Computed values

BaAl₂B₂O₇ [R32], neutral Ba-site vacancy, 48-atom host supercell by PBE -> net spin moment of the cell 1.986 μB, largest spin moment on one atom 0.147 μB
Th2S3-type Ti₂O₃ by PBEsol -> volume 9 Å³/atom; vs experiment: Ti2O3 (R-3c): volume = 10.44 Å³/atom (diffraction)
Cu₂HgSiSe₄ [I4̄], Ga atom occupying a Si lattice site, 1 in every 4 substituted by PBE -> lattice constant a 5.716 Å, lattice constant c 11.55 Å, mean distance from the doped site to its 4 nearest neighbours 2.461 Å, change in volume per atom 0.569 %
Ta, (111) thin film, ~10 Å thick, outermost Ta replaced by Fe by r2SCAN -> density of states within about 0.2 eV of the Fermi level 1.277 states/eV per atom, spin polarisation near the Fermi level 10.11 %, largest spin moment on one atom 2.641 μB